Simulation summary

crystal, space group, case, theory, remark, result, measured
GaAlSTeSe, "P1, #1", -1.5% (100) biaxial strain, rSCAN, -, "hole mass (harmonic mean over directions) 0.601 m_e; energy relative to the unstrained cell 3.449 meV/atom; mean in-plane stress, positive in tension -1.270 GPa", -
MgZn3Se4, P-4m2, on the lattice of CdZn3Se4, HSE, -, theoretical band gap 2.48 eV, -
iron bismuth oxide (FeBi2O6), "Pnnm, #58", -, r²SCAN, -, volume 14.4 Å³/atom, -
cobalt chromium fluoride (CoCrF6), "R-3, #148", -, r²SCAN, -, volume 11.5 Å³/atom, -
magnesium zirconium titanium oxide (Mg4ZrTiO8), "P-1, #2", -, r²SCAN, -, hole mass (harmonic mean over directions) 0.965 m_e, -
NaCuHgSnTe4, "I-4, #82", -, SevenNet-0 (machine-learned potential), without LO-TO splitting, top optical phonon 158 cm-1, -
Ca2Ni3CuSnSi, P3m1, -, AM05, -, volume 18.2 Å³/atom, -
cubic antiperovskite Ca3SnO, -, -, GGA-PBEsol, -, theoretical band gap 0.00 eV, -
zinc indium aluminum telluride (ZnInAlTe4), "I-4, #82", -, revPBE0, -, theoretical smallest direct gap 2.567 eV, -
LaCoO3, Imma, at 3 GPa, PET-OMat-S (machine-learned potential), -, volume 11.2 Å³/atom, LaCoO3 (Pm-3m) at ambient pressure: volume 11.15 Å³/atom (diffraction)
CdSb2, P-3m1, -, PET-MAD-S 1.6 (machine-learned potential), without LO-TO splitting, top optical phonon 144 cm-1, -
Ru-Cu compound Ru7Cu, "Fm-3m, #225", -, GGA-PBEsol, -, density of states within about 0.2 eV of the Fermi level 1.276 states/eV per atom, -
Gd3S2F4, "I4/mmm, #139", uniaxial strain ∥ [001]: -3%, r²SCAN, -, net moment 2.29 μB/atom, -
MoBr4 (molybdenum(IV) bromide), "C2/m, #12", -, r²SCAN+rVV10, -, net moment 0.20 μB/atom, -
Ga2Al3AsSb4, "Cm, #8", uniaxial strain ∥ [010]: +1%, HLE17, -, theoretical smallest direct gap 0.665 eV, -
Ti6TaAl5, Cmmm, -, GGA-PBEsol, without LO-TO splitting, top optical phonon 363 cm-1, -